First-principles data

Q: What does GGA-PBEsol give for Ni$_3$Pb$_2$ (space group No. 166)?
A: The volume is 16.3 Å³ per atom.

Q: What does EAM (force field) give for Co$_4$Fe$_5$Pd (space group No. 123) (biaxial ε$_∥$ = +2%, (001) plane) (remark: doubtful: it relaxed to a cell whose proportions differ from the given one's by over 8%)?
A: The volume is 11.8 Å³ per atom.

Experimentally, unstrained CuTaN2 (R-3m) has a volume of 12.38 Å³/atom (293 K, diffraction).
Task: estimate the GGA-PBE result for delafossite CuTaN2 (space group R-3m) (-1% uniaxial strain along [1-100]).
Answer: volume 12.5 Å³ per atom

Task: estimate the r²SCAN result for VZrTi2N4 (space group C2/m).
Answer: volume 10.1 Å³ per atom

Experimentally, unstrained Ag2TeO3 (P21/c) has a volume of 15.13 Å³/atom (diffraction).
Q: What does GGA-PBEsol give for silver tellurite (space group No. 12) (-2% strain applied along the [100] axis)?
A: The volume is 18.2 Å³ per atom.

Measurements on GeO2 (P42/mnm) find a volume of 9.22 Å³/atom (diffraction).
Task: estimate the GGA-PBE result for rutile germania (space group No. 136).
Answer: volume 9.8 Å³ per atom

In experiments on unstrained CaBr2 (Pnnm), the volume is 32.74 Å³/atom (diffraction).
Task: estimate the GGA-PBEsol result for CaCl2-type calcium bromide (-1% strain applied along the [010] axis).
Answer: volume 31.9 Å³ per atom

Q: What does PET-OMAD-S (machine-learned potential) give for CuAu-ordered AlGaN$_2$?
A: The volume is 10.9 Å³ per atom.

Task: estimate the MACE-MPA-0 (machine-learned potential) result for NbO$_9$Ru$_2$Sr$_3$ (space group No. 65) (biaxial ε$_∥$ = -1%, (001) plane).
Answer: volume 12.9 Å³ per atom

Experiment gives CuZn (Pm-3m) at ambient pressure a volume of 12.77 Å³/atom (diffraction).
Q: What does GGA-PBE give for beta-brass (CuZn) (space group Pm-3m) (at 10 GPa)?
A: The volume is 12.1 Å³ per atom.

Q: What does LDA give for CdO$_6$Sn$_2$Zn (space group No. 146) (+2.4% strain applied along the [0001] axis)?
A: The volume is 12.0 Å³ per atom.

Q: What does AM05 give for RuNi3Cu2Al4 (space group P3m1)?
A: The volume is 13.4 Å³ per atom.

Task: estimate the r²SCAN result for Ir$_2$NbZr (space group No. 38).
Answer: volume 17.3 Å³ per atom

Q: What does RPBE give for SnZnS2 (space group P4/mmm)?
A: The volume is 20.3 Å³ per atom.

Q: What does PBE+D3(BJ) give for Ga$_2$SeTe (space group No. 164) (-1.5% strain applied along the [1$\bar{1}$00] axis)?
A: The volume is 27.0 Å³ per atom.

Q: What does GGA-PBE give for GeO$_8$SiZr$_2$ (space group No. 82) (biaxial ε$_∥$ = +2%, (100) plane)?
A: The volume is 10.7 Å³ per atom.